compound & symmetry & method & result & lab value \\
\hline
Cs$_2$TeCl$_4$F$_2$ & I4/mmm, No. 139 & HSE06 & theoretical direct gap E$_g$^dir 3.78 eV & - \\
PI$_5$Cl$_3$ & P-1, No. 2 & HSE06 & theoretical direct gap E$_g$^dir 2.19 eV & - \\
Si & P6122 & LAK & theoretical direct gap E$_g$^dir 2.27 eV & Si (diamond, Fd-3m): smallest direct gap = 3.4 eV (approximate) \\
zirconium molybdate & P-3m1, No. 164 & r2SCAN+rVV10 & theoretical direct gap E$_g$^dir 3.67 eV & - \\
SrCs$_2$I$_4$ & I4/mmm, No. 139 & HSE06 & theoretical direct gap E$_g$^dir 4.86 eV & - \\
Mn$_3$KAsS$_2$ & Immm, No. 71 & r2SCAN & theoretical direct gap E$_g$^dir 1.73 eV & - \\
Zr$_2$InAgS$_6$ & P-31m, No. 162 & HSE06 & theoretical direct gap E$_g$^dir 1.98 eV; crystal density 4.29 g/cc; energy relative to competing phases 86 meV atom⁻¹ & - \\
Ba$_5$PHF$_8$ & P4mm, No. 99 & HSE06 & theoretical direct gap E$_g$^dir 2.78 eV & - \\
HgAgSBr & P2/m, No. 10 & r2SCAN & theoretical direct gap E$_g$^dir 1.52 eV & - \\
CuCs$_2$O$_2$ & Ibam, No. 72 & r2SCAN & theoretical direct gap E$_g$^dir 0.62 eV & - \\
PdIBr & Pc, No. 7 & HSE06 & theoretical direct gap E$_g$^dir 1.58 eV & - \\
BaPb2WO6 & P21/m & HSE06 & theoretical direct gap E$_g$^dir 3.75 eV & - \\
BiAg$_5$Se$_4$ & P2/m, No. 10 & HSE06 & theoretical direct gap E$_g$^dir 0.53 eV & - \\
Rb₂CaCdBr₆ & Fm3̄m & HSE06 & theoretical direct gap E$_g$^dir 4.27 eV & - \\
SrMn2O4 & P2/c & r2SCAN+U+rVV10 & theoretical direct gap E$_g$^dir 2.18 eV & - \\
FeSi$_4$P$_4$ & P1, No. 1 & HSE06 & theoretical direct gap E$_g$^dir 2.11 eV & smallest direct gap = 1.29 eV (powder, diffuse reflectance) \\
potassium thiotellurite & Cc, No. 9 & HSEsol & theoretical direct gap E$_g$^dir 3.44 eV; crystal density 2.73 g/cc; energy relative to competing phases 13 meV atom⁻¹ & - \\
AgLiS & Fddd, No. 70 & HSE06 & theoretical direct gap E$_g$^dir 1.71 eV & - \\
HgSiN$_2$ & Pna2$_1$, No. 33 & HSE06 & theoretical direct gap E$_g$^dir 2.13 eV & - \\
BiRbF$_4$ & P4/mmm, No. 123 & HSE06 & theoretical direct gap E$_g$^dir 6.49 eV & - \\
ReTcTe4 & P-1 & HSE06 & theoretical direct gap E$_g$^dir 0.85 eV & - \\
SrBeAs2 & Imm2 & HSE06 & theoretical direct gap E$_g$^dir 0.63 eV & - \\
tetragonal bismuth oxychloride & - & HSE06 & theoretical direct gap E$_g$^dir 4.10 eV; theoretical E$_{gap}$ with SO coupling 3.21 eV & smallest direct gap = 3.5 eV (298 K, optical absorption), band gap = 3.22 eV \\
HgTl$_2$Cl$_4$ & P4/mmm, No. 123 & HSE06 & theoretical direct gap E$_g$^dir 2.53 eV & - \\
chalcopyrite lithium gallium telluride & - & HSE06 & theoretical direct gap E$_g$^dir 2.57 eV & band gap = 2.41 eV \\
potassium metaborate & I-42d, No. 122 & PBE & theoretical direct gap E$_g$^dir 6.32 eV & - \\
CrMnCl$_4$ & P2$_1$2$_1$2, No. 18 & r2SCAN+U & theoretical direct gap E$_g$^dir 1.63 eV & - \\
cesium bismuth bromide & R3m, No. 160 & HSE06 & theoretical direct gap E$_g$^dir 3.85 eV & Cs3Bi2Br9 (layered vacancy-ordered triple perovskite, P-3m1): optical gap = 2.58 eV (powder, 300 K, diffuse reflectance) \\
CsRbBa$_{2}$Sb$_{2}$ & No. 31 & r2SCAN+rVV10 & theoretical direct gap E$_g$^dir 1.64 eV & - \\
La2Mn6O9 & R-3 & r2SCAN+U & theoretical direct gap E$_g$^dir 2.61 eV & - \\
9R-barium manganite & - & r2SCAN & theoretical direct gap E$_g$^dir 2.47 eV & - \\
CdBa$_2$Sb$_2$ & Cmc2$_1$, No. 36 & HSE06 & theoretical direct gap E$_g$^dir 1.03 eV; crystal density 5.46 g/cc & - \\